FeBi₂AlO₆ in No. 12; r2SCAN; computed bandgap energy: 0.00 eV
Sc₃GaCdZnO₈ in No. 160; r2SCAN (remark: doubtful); hole conductivity effective mass (directional harmonic mean): 1.571 m0
ordered ZnS₀.₇₅Se₀.₂₅ in No. 156, under biaxial strain of +2% in the (0001) plane, other dimensions fixed; PBE0@PBE; computed minimum direct band gap: 3.093 eV
Rh₂LaGe₂ in No. 139, in the unit cell of LaNi₂Ge₂; LDA; computed bandgap energy: 0.00 eV
ordered W₀.₅Mo₀.₅O₃ in No. 4; SCAN (remark: doubtful: it includes the strain energy of another functional's geometry); heat of formation: -2.19 eV per atom
Sn₃SSe₅, sheet; LDA; computed bandgap energy: 0.73 eV
Hg₆SeS₂Te₃ in No. 157; HSEsol; computed bandgap energy: 0.00 eV
In₂SrSbP in No. 186, uniaxially strained by +0.5% along [0001]; PBE; average strain perpendicular to the loading direction: -0.119 %
alpha-NaS, uniaxially strained by +1% along [112̄0]; PBEsol; hole conductivity effective mass (directional harmonic mean): 1.004 m0; ΔE vs. the undeformed cell: 0.186 meV/atom; uniaxial stress (tension positive): 0.435 GPa
TlSe in No. 140; PW91 (remark: doubtful: it includes the strain energy of another functional's geometry); heat of formation: -0.24 eV per atom [measured: TlSe (α, I4/mcm): formation enthalpy = -61 kJ/mol (298.15 K, electrochemical cell)]
Mn₃Cr₂InO₉ in No. 185; r2SCAN; net magnetic moment μ: 1.20 μB per atom
NaTi2CAs in P4mm, -2.4% uniaxial strain along [100]; RPBE; ΔE vs. the undeformed cell: 3.406 meV/atom; uniaxial stress (tension positive): -2.009 GPa
ordered MnS₀.₅Se₀.₅ in No. 187, under 15 GPa; r2SCAN (remark: doubtful: the result may owe much to the strain of another method's geometry); density of states N(E) averaged over approximately EF ± 0.2 eV: 0.093 states/eV per atom; maximum local spin moment: 3.165 Bohr magnetons
Zn₂PdTi in No. 225, +2.4% [110] uniaxial strain, lateral dimensions fixed; PBEsol; mean nearest-neighbour distance: 2.633 Å; min. Zn–1NN distance: 2.632 Å; first-shell Zn bond distance (max.): 2.680 Å
Cs3RbPt2Cl12 in P-4m2; PBE (remark: without LO-TO splitting); highest optical phonon frequency at Γ: 318 cm-1
BaHfO2 in R3m; PBEsol (remark: doubtful: it includes the strain energy of another functional's geometry); heat of formation: -2.29 eV per atom
CaCl₂ in No. 225; r2SCAN; G_Hill: 14.73 GPa; polycrystalline Young's modulus (Hill): 39.72 GPa; C11: 96.77 GPa; C12: 17.09 GPa; C44: 6.43 GPa
CaCu5-type Co₅Gd; SevenNet-l3i5 (machine-learned potential) (remark: not the ground state); mean atomic volume: 13.9 Å³/atom [measured: volume = 14.12 Å³/atom (diffraction)]
BiSbSeTe₂ in No. 8, (001) biaxial strain, ε = +3%; r2SCAN+D3(BJ); computed minimum direct band gap: 0.507 eV
Be₃PbO₄ in No. 190; PBE (remark: without LO-TO splitting); highest optical phonon frequency at Γ: 956 cm-1
Sb₂STe₂ in No. 160; PBE+D3; computed bandgap energy: 0.41 eV
ordered W₀.₂₅Mo₀.₇₅ in No. 166, uniaxially strained by -1.2% along [11̄00]; PET-MAD-S 1.6 (machine-learned potential); mean atomic volume: 15.8 Å³/atom
TiGe₃O₈ in No. 47, in the unit cell of SnGe₃O₈; PBE; mean nearest-neighbour distance: 1.948 Å; mean bond length between the Ti site and its 6 nearest neighbours: 1.985 Å
ordered ScGa₀.₅Al₀.₅O₃ in No. 146; PBEsol; computed minimum direct band gap: 4.491 eV